Computed values

We ran HISS on Ta4CO (C2/m) and found that its volume is 13.5 Å³/atom.
When Ba2SrZr3O9 (P6_3/mmc) is calculated with rigid-ion Morse (force field), the volume is 15.4 Å³/atom.
We ran MACE-MPA-0+D3(BJ) (machine-learned potential) on Ba3Sn2O7 (Cmmm) ((001) in-plane biaxial strain of +1%) and found that its volume is 16.1 Å³/atom.
We ran MS-PBEl on Cu2Sb (P4/nmm) and found that its volume is 15.9 Å³/atom. Experiment gives it a volume of 16.28 Å³/atom (diffraction).
When AgBiS2 (silver bismuth sulfide) (P-4m2) is calculated with DFT-PBEsol, the volume is 26.9 Å³/atom. In the lab, AgBiS2 (P-3m1) shows a volume of 22.79 Å³/atom (diffraction).
We ran DFT-PBEsol on ZrMnAu4 (C2/m) and found that its volume is 17.3 Å³/atom.
When FeSi-type PtAl is calculated with DFT-HSE06, the volume is 14.5 Å³/atom.
When WMo4 (C2/m) is calculated with PET-OMAD-S (machine-learned potential), the volume is 15.4 Å³/atom.